Within HSE06 hybrid DFT, glaserite-type K₃TmV₂O₈ (remark: 4f levels left out) is found to have a calculated Eg (direct) of 5.10 eV.

tetragonal Bi₂CdTa₂O₉ [#139] was studied in HSE06 hybrid DFT, where its calculated Eg (direct) equals 3.60 eV.

Within HSE06 hybrid DFT, tetragonal Ba₄BiAsO [#107] is found to have a calculated Eg (direct) of 1.12 eV.

Experiment gives HgS (F-43m) an optical gap of 0.54 eV (film, absorption edge from transmission and reflection). β-HgS [F-43m] was studied in HSE06 hybrid DFT, where its calculated Eg (direct) equals 0.36 eV.

orthorhombic NaSnAsTe [#29] was studied in r2SCAN meta-GGA, where its calculated Eg (direct) equals 1.35 eV.

orthorhombic KCu₂NbS₄ [#40] was studied in HSE06 hybrid DFT, where its calculated Eg (direct) equals 2.73 eV.

trigonal CdI [#164] was studied in HSE06 hybrid DFT, where its calculated Eg (direct) equals 2.46 eV.

monoclinic Na₃NO₄ [#8] was studied in HSE06 hybrid DFT, where its calculated Eg (direct) equals 5.95 eV.